First-principles data

Task: estimate the DFT (r2SCAN) result for Y2In3AlN6 (Cm).
Answer: lattice constant a 14.04 Å, lattice constant b 3.347 Å, lattice constant c 6.761 Å, density 6.820 g/cm³, mean distance to the nearest neighbour 2.182 Å and β of the conventional cell 104.0 °

Task: estimate the DFT (PBEsol) result for MnO2Zn (#187) (remark: not the ground state).
Answer: lattice constant a 3.551 Å, lattice constant c 4.369 Å, density 5.301 g/cm³ and mean distance to the nearest neighbour 2.050 Å

Q: What does SevenNet-l3i5 (machine-learned potential) give for O4SiTi (#3) (+3% uniaxial strain along [001])?
A: The lowest optical phonon at the zone centre (negative if imaginary) is 28.36 cm⁻¹.

Q: What does DFT (r2SCAN) give for BaCdSb2 (I4/mmm) (-3% biaxial strain in the (001) plane)?
A: The volume is 31.3 Å³ per atom.

Q: What does PBE+D3(BJ) give for rhombohedral Bi2Se3 (#166) (+1.6% biaxial strain in the (0001) plane)?
A: The lowest optical phonon at the zone centre (negative if imaginary) is 43.52 cm⁻¹.

Task: estimate the SevenNet-0 (machine-learned potential) result for ordered W0.5Mo0.5O3 (#11).
Answer: lowest optical phonon at the zone centre (negative if imaginary) -103.1 cm⁻¹

Task: estimate the CHGNet 0.3.0 (machine-learned potential) result for TiN (P63/mmc).
Answer: volume 9.8 Å³ per atom
Experiment gives TiN (Fm-3m) a volume of 9.49 Å³/atom (diffraction).

Q: What does MACE-MPA-0 (machine-learned potential) give for ordered Cd0.5Zn0.5GeO3 (#146)?
A: The shear modulus (Hill average) is 42.85 GPa, the Young's modulus (Hill average) is 112.1 GPa, the elastic constant C11 is 277.8 GPa, the elastic constant C12 is 116.2 GPa, the elastic constant C13 is 28.91 GPa and the elastic constant C33 is 106.3 GPa.

Q: What does DFT (PBEsol) give for OZn (#136)?
A: The calculated smallest direct gap is 0.730 eV.
Experimentally, OZn (P63mc) has a band gap of 3.2 eV (300 K).

Task: estimate the DFT (PBEsol) result for Co2NiRh (#166) (remark: doubtful).
Answer: magnetic moment 1.17 μB per atom

Task: estimate the DFT (PBE) result for CoRuTaTi (#99).
Answer: spin polarisation near the Fermi level 29.47 % and largest spin moment on one atom 1.299 μB

Task: estimate the DFT (PBEsol) result for Fe2Ni3Pt3 (#115) (-2% biaxial strain in the (001) plane).
Answer: volume 12.3 Å³ per atom

Q: What does HSE06@PBE give for LaO6RuSr2 (#148)?
A: The calculated band gap is 2.32 eV.

Q: What does DFT (PBEsol) give for Ba2ZnN2 (I4/mmm) (remark: doubtful)?
A: The hole mass (harmonic mean over directions) is 0.918 m_e.

Q: What does MACE-MPA-0+D3(BJ) (machine-learned potential) give for HfSi2O6 (C222) (-1% uniaxial strain along [010])?
A: The energy relative to the unstrained cell is 0.360 meV/atom and the uniaxial stress, positive in tension is -0.671 GPa.

Q: What does DFT (PBEsol) give for monoclinic O2Zr (#14) (-1% uniaxial strain along [001])?
A: The lattice constant a is 5.128 Å, the lattice constant b is 5.234 Å, the lattice constant c is 5.244 Å, the density is 5.894 g/cm³, the mean distance to the nearest neighbour is 2.086 Å and the shortest distance from Zr to its first shell of neighbours is 2.056 Å.
Experiment gives O2Zr (P21/c) a = 5.148, b = 5.203, c = 5.316 Å (on the paper's own axes). Experiment gives unstrained O2Zr (monoclinic, P21/c) a density of 5.83 g/cm³ (theoretical density).